Q: What does r2SCAN+D3(BJ) give for TiNbGa2 in P4/mmm?
A: The atomic volume is 15.5 Å^3/atom.

Task: estimate the DFT-HSE06 result for Pt2Si in I4/mmm (uniaxial strain ∥ [001]: -1%).
Answer: atomic volume 15.3 Å^3/atom
Measurements on unstrained Pt2Si (I4/mmm) find a volume of 15.49 Å³/atom (diffraction).

Q: What does DFT-PBEsol give for ZnTe in I4/m?
A: The atomic volume is 33.3 Å^3/atom.
Experimentally, ZnTe (F-43m) has a volume of 28.22 Å³/atom (diffraction).

Task: estimate the SG4 result for ordered Ge0.5Si3.5C in R3m (at p = 4 GPa).
Answer: atomic volume 15.4 Å^3/atom

Task: estimate the PET-OMAD-S (machine-learned potential) result for SrBiAsO6 in P312 (-1.2% (0001) biaxial strain).
Answer: atomic volume 14.1 Å^3/atom

Task: estimate the DFT (LDA) result for ZnHgTeSe in Cm.
Answer: atomic volume 27.7 Å^3/atom

Q: What does PET-OMat-S (machine-learned potential) give for Ba2InSn3 in Cm?
A: The atomic volume is 34.6 Å^3/atom.

Task: estimate the revTPSS result for rocksalt InP in Fm-3m.
Answer: atomic volume 20.6 Å^3/atom
In experiments on InP (F-43m), the volume is 25.27 Å³/atom (diffraction).

Q: What does DFT-r2SCAN give for PbMg4SeTe4 in I4/mmm?
A: The atomic volume is 27.0 Å^3/atom.

Q: What does OFR2 give for ZnAlBiTe in R3m?
A: The atomic volume is 29.8 Å^3/atom.

Q: What does optB88-vdW give for SrPdAs in Cmcm?
A: The atomic volume is 24.3 Å^3/atom.

Q: What does PET-OMat-S (machine-learned potential) give for YNi3Al2 in Cmmm?
A: The atomic volume is 14.9 Å^3/atom.

Task: estimate the PET-OMat-S (machine-learned potential) result for Sc3N2 in R-3m.
Answer: atomic volume 14.4 Å^3/atom

Q: What does vdW-DF3-opt1 give for La3FeBi in R3m (-2% biaxial strain in the (0001) plane)?
A: The atomic volume is 27.8 Å^3/atom.

Task: estimate the DFT (LDA) result for Hf3RuIn2 in P4/mmm.
Answer: atomic volume 19.1 Å^3/atom

Q: What does DFT-PBEsol give for Sc4CB in P2/m?
A: The atomic volume is 18.5 Å^3/atom.

Task: estimate the DFT-r2SCAN result for In3Al2P2Sb3 in R3m.
Answer: atomic volume 29.0 Å^3/atom

Q: What does DFT-HSE06 give for Sc2GaN3 in I4/mmm (+1% (001) biaxial strain)?
A: The atomic volume is 10.9 Å^3/atom.

Task: estimate the OFR2 result for orthorhombic NiGe in Pnma.
Answer: atomic volume 13.2 Å^3/atom
In the lab, it shows a volume of 13.40 Å³/atom (diffraction).

Q: What does DFT-PBEsol give for InGa3AsSb3 in R3m (-4.5% biaxial strain in the (0001) plane)?
A: The atomic volume is 26.8 Å^3/atom.

Task: estimate the DFT-PBEsol result for InSe in Pnnm (remark: doubtful: it relaxed to a cell whose proportions differ from the given one's by over 8%).
Answer: atomic volume 25.5 Å^3/atom

Task: estimate the r2SCAN0+SOC result for Cd2HgSnS4 in Pmm2.
Answer: atomic volume 27.1 Å^3/atom

Q: What does DFT (LDA) give for Ba3MgO in Pm-3m?
A: The atomic volume is 31.7 Å^3/atom.

Q: What does r2SCAN+D3(BJ) give for ordered ZrTe0.5Se0.5 in Imma?
A: The atomic volume is 23.4 Å^3/atom.